Computed values

## SrRuO3 [R-3c]
r²SCAN results
bare conduction-electron plasma energy E_p: 3.03 eV
minimum unscreened plasma energy over polarizations: 2.97 eV
lowest plasmon energy ħω_pl: 1.21 eV
transparency window width above the plasmon energy: 0.00 eV
solar absorptance α_s (opaque): 68 %
visible transmittance T_vis at a film thickness of 10 nm: 73 %
measured: SrRuO3 (Pnma): plasma energy 3.41 eV (film, Drude-Lorentz fit to ellipsometry)

## monoclinic Tl2PdI2Cl4 [C2/m]
r2SCAN+rVV10 results
m*_DOS (electrons): 0.95 m₀
effective density of states for electrons at room temperature: 2.3e+19 per cm³
energy separation between the two lowest conduction bands: 0.71 eV
effective mass of a hole (m*_h): 0.28 m₀
hole density-of-states effective mass: 2.9 m₀
N_v at room temperature: 1.2e+20 per cm³

## YSnSi [Cmcm]
r²SCAN results
C11: 143 GPa
C12: 55.6 GPa
C13: 59.6 GPa
C22: 84.1 GPa
C23: 40.1 GPa
C33: 152 GPa

## tetragonal Hf2Fe2Ir2ZnAl [P-4m2]
r²SCAN results
max. atomic-sphere spin moment m_s: 2.34 μB
E(best non-AM order) − E(best AM order): -14 meV per magnetic atom

## monoclinic CeTa3O9 [C2/m]
r2SCAN+U results
max. atomic-sphere spin moment m_s: 0.94 μB

## orthorhombic La2RhAl [Amm2]
r²SCAN results
reflectance dip wavelength: 400 nm
reflectance at the dip minimum: 49 %

## monoclinic Ba7Sc7F34 [C2/m]
r²SCAN results
formation enthalpy: -4.21 eV atom⁻¹

## tetragonal Ba2LaCu3O6 [P4/mmm]
r²SCAN results
atomic volume: 15.2 A^3/atom

## orthorhombic Au3Si [Pmmn]
r²SCAN results
energy width ΔE of the hyperbolic window: 0.00 eV
avg. Im ε_inter for λ from 800 to 2500 nm: 52

## tetragonal Ca4SiSb [P4/mmm]
r²SCAN results
formation enthalpy: -0.78 eV atom⁻¹

## tetragonal Sr4MgZn [P4/mmm]
r²SCAN results
zz component of the Mg electric-field-gradient tensor in its principal axis system: 0.11 ×10²¹ V/m²
asymmetry parameter of the electric field gradient at Mg: 0.00
Mg quadrupolar coupling constant C_Q (absolute value): 0.532 MHz
maximum magnesium nuclear quadrupole resonance (NQR) frequency: 0.160 MHz
zz component of the Zn electric-field-gradient tensor in its principal axis system: 0.44 ×10²¹ V/m²
asymmetry parameter of the electric field gradient at Zn: 0.00

## orthorhombic La3CoSi2 [Pnma]
r²SCAN results
Bader partial charge averaged over La sites: 1.27 e
Bader partial charge averaged over Co sites: -0.72 e
Bader partial charge averaged over Si sites: -1.54 e